Simulation summary

## orthorhombic InAl₂P₃ (space group Pmm2, #25), uniaxially strained by +2% along [010]
PBE+D3 results
calculated electronic band gap: 1.47 eV

## ScNbSi2 (space group Pmc21)
PBE results
calculated electronic band gap: 0.00 eV

## tetragonal PZO (space group P4mm, #99)
HSE06 results
calculated electronic band gap: 3.18 eV

## cubic potassium fluorosilicate
GW (G₀W₀@PBE) results
calculated electronic band gap: 11.81 eV
expt.: optical gap = 9.6 eV (powder, 7.3 K, exciton peak in synchrotron VUV luminescence excitation spectrum)

## orthorhombic InSc₃N₄ (space group Pmm2, #25), +1% (001) biaxial strain
PBE results
calculated electronic band gap: 1.38 eV

## trigonal InGaN₂ (space group P3m1, #156), uniaxially strained by -0.75% along [11̄00]
PBEsol results
calculated electronic band gap: 0.28 eV
expt.: In0.5Ga0.5N (alloy, wurtzite, P63mc): band gap = 1.75 eV (film, 295 K, optical absorption)

## A-lanthana, +1% (0001) biaxial strain
HSE06 results
calculated electronic band gap: 5.16 eV
expt.: unstrained La2O3 (P-3m1): band gap = 6.0 eV

## monoclinic HfZrN₂ (space group C2/m, #12), uniaxially strained by -2.4% along [010]
PBE results
calculated electronic band gap: 0.00 eV

## monoclinic Sn₂Pb₃Si₃ (space group Pm, #6)
PW91 results
calculated electronic band gap: 0.00 eV

## monoclinic WTiMo₂Te₈ (space group Cm, #8)
LDA results
calculated electronic band gap: 0.00 eV

## monoclinic Ta₃SbO₁₀ (space group Pm, #6), uniaxially strained by -0.8% along [100]
HSE06@PBE results
calculated electronic band gap: 3.58 eV

## CsVBr3 (space group P63/mmc), -3% biaxial strain in the (0001) plane
PBEsol results
calculated electronic band gap: 0.27 eV

## monoclinic TaVNb₂O₁₀ (space group Cm, #8)
PBE0 results
calculated electronic band gap: 3.07 eV

## GeSnI4, sheet, -1.5% biaxial strain in its plane
PBEsol+D3 results
calculated electronic band gap: 1.95 eV

## TiS2 (space group P-3m1), -2.4% biaxial strain in the (0001) plane
LDA results
calculated electronic band gap: 0.00 eV
expt.: TiS2 (P-3m1): band gap = 0.3 eV (give or take 0.1, an indirect gap, at an unstated temperature, by angle-resolved photoemission, on a nearly stoichiometric sample)

## orthorhombic LiBSeTe (space group Pmm2, #25)
PBEsol results
calculated electronic band gap: 0.00 eV

## vacancy-ordered double perovskite rubidium hexachlorotitanate
r²SCAN0 results
calculated electronic band gap: 4.46 eV

## trigonal Lu₂ScZn₉ (space group P3̄m1, #164)
RPBE results
calculated electronic band gap: 0.00 eV

## orthorhombic MgHgZnTe₃ (space group Imm2, #44), uniaxially strained by +1% along [010]
LDA results
calculated electronic band gap: 0.68 eV

## rhombohedral Pb₂SSe (space group R3̄m, #166), using the Sn₂SSe cell parameters
HSE06 results
remark: doubtful: the step to a band edge, which was taken from another method's bands, may not hold here
calculated electronic band gap: 0.19 eV
expt.: unstrained PbS0.5Se0.5 (alloy, Fm-3m): band gap = 0.33 eV (300 K)

## W2Mo2Se7Te (space group Pm)
HSE06 results
calculated electronic band gap: 1.18 eV

## trigonal Cd₂SeTe (space group P3m1, #156)
HSE06@PBE results
calculated electronic band gap: 0.81 eV

## trigonal In₂SeS (space group P3m1, #156), P = 3 GPa
PBE+D3(BJ) results
calculated electronic band gap: 0.63 eV

## tetragonal Rb₂CsScF₆ (space group I4/m, #87), -2.4% (110) biaxial strain
HSE06 results
calculated electronic band gap: 8.19 eV